Simulation summary

DyIrInGa4 (space group P4/mmm) / SevenNet-l3i5 (machine-learned potential) / stiffness matrix element C44 24.45 GPa / Poisson's ratio (Hill) 0.375 / longitudinal acoustic velocity (polycrystalline average) 3.776 km s⁻¹ / transverse wave speed cT in a polycrystalline solid 1.687 km s⁻¹ / θD from elastic constants 211.1 K
LaV2O6 (space group C2/m), +3% biaxial (010) strain at constant perpendicular cell length / vdW-DF2 / maximum site-projected spin moment 0.506 Bohr magnetons / E(ε) − E(0) 6.593 meV per atom / mean in-plane stress (negative in compression) 2.373 GPa
Cs2UO2Cl4 (space group C2/m), +0.75% (001) biaxial strain / DFT-PBEsol (remark: without LO-TO splitting) / maximum zone-center phonon frequency (no LO-TO splitting) 885 cm-1; vs experiment: unstrained Cs2UO2Cl4 (C2/m): highest zone-centre phonon 922 cm⁻¹ (infrared spectroscopy)
NaBaCdBi (space group P4/nmm) / PET-OMat-S (machine-learned potential) / stiffness matrix element C11 29.99 GPa / stiffness matrix element C12 14.23 GPa / stiffness matrix element C13 16.43 GPa / stiffness matrix element C33 32.60 GPa / stiffness matrix element C44 -1.99 GPa